According to MACE-MPA-0 (machine-learned potential), Mg2Hg2ZnS5 in R3m (ε_biax = -2.25% in the (11-20) plane) has a mean atomic volume of 23.6 Å³ per atom.
At the PET-OMat-S (machine-learned potential) level, TiPd7 in Fm-3m (-1.5% biaxial strain in the (001) plane) shows a mean atomic volume of 15.1 Å³ per atom.
According to PET-OMat-S (machine-learned potential), Heusler MnCo2Sb in Fm-3m has a mean atomic volume of 13.5 Å³ per atom.
At the MACE-MPA-0 (machine-learned potential) level, Ir4NiAu in P4/mmm shows a mean atomic volume of 14.5 Å³ per atom.
According to MACE-MPA-0 (machine-learned potential), Cd4HgZnS6 in P3m1 has a mean atomic volume of 25.4 Å³ per atom.
According to r2SCAN+rVV10, Hf2ZrZn3Al6 in C2/m has a mean atomic volume of 16.3 Å³ per atom.
According to optPBE-vdW, BaAg3Sn in Fmm2 has a mean atomic volume of 27.0 Å³ per atom.
At the MACE-MPA-0 (machine-learned potential) level, Nb3Cr in Immm shows a mean atomic volume of 16.4 Å³ per atom.
According to r2SCAN+rVV10, SnCdTe2 in P3m1 (ε_biax = +1.5% in the (0001) plane) has a mean atomic volume of 37.3 Å³ per atom.
At the r²SCAN level, BaIrGa2 in R-3m shows a mean atomic volume of 23.7 Å³ per atom.
At the SevenNet-l3i5 (machine-learned potential) level, CaPbF6 in Fm-3m (4 GPa) shows a mean atomic volume of 19.3 Å³ per atom.
According to GGA-PBEsol, Al2CS in I-42d has a mean atomic volume of 15.2 Å³ per atom.
According to GGA-PBEsol, LiAu5Al in P4/mmm has a mean atomic volume of 16.9 Å³ per atom.
At the GGA-PBEsol level, Sr4Ti3O10 in I4/mmm (-1% biaxial strain in the (001) plane) shows a mean atomic volume of 12.3 Å³ per atom.
At the SCAN+rVV10 level, WTiSi3C5 in P3m1 shows a mean atomic volume of 11.3 Å³ per atom.
At the GGA-PBEsol level, K2NiF4-type Ba2SnO4 (+4.5% axial strain in the [100] direction) shows a mean atomic volume of 16.6 Å³ per atom. Measurements on unstrained Ba2SnO4 (I4/mmm) find a volume of 16.17 Å³/atom (diffraction).
According to r2SCAN+rVV10, InS in Pnnm (ε_biax = -1% in the (100) plane) has a mean atomic volume of 23.7 Å³ per atom. Experiment gives unstrained InS (Pnnm) a volume of 23.29 Å³/atom (diffraction).
At the GGA-PBEsol level, Sc2Ru3Al in Cmmm shows a mean atomic volume of 15.0 Å³ per atom.
At the GGA-PBEsol level, Ag2SnGeBr6 in R3 (-4.5% axial strain in the [0001] direction) shows a mean atomic volume of 28.7 Å³ per atom.
At the OFR2 level, FePt2Ni in P4/mmm shows a mean atomic volume of 13.3 Å³ per atom.
According to SevenNet-0 (machine-learned potential), Ni3PtAl8 in Pm-3m has a mean atomic volume of 15.6 Å³ per atom.
According to r2SCAN+D3(BJ)-ATM, SnO2 in P3_221 has a mean atomic volume of 16.0 Å³ per atom. In experiments on SnO2 (P42/mnm), the volume is 11.92 Å³/atom (diffraction).
According to r2SCAN+D3(BJ)-ATM+SOC, Cu6MgAl in Fm-3m has a mean atomic volume of 12.3 Å³ per atom.
At the HSE level, LaY5Sc2O12 in P1 shows a mean atomic volume of 14.4 Å³ per atom.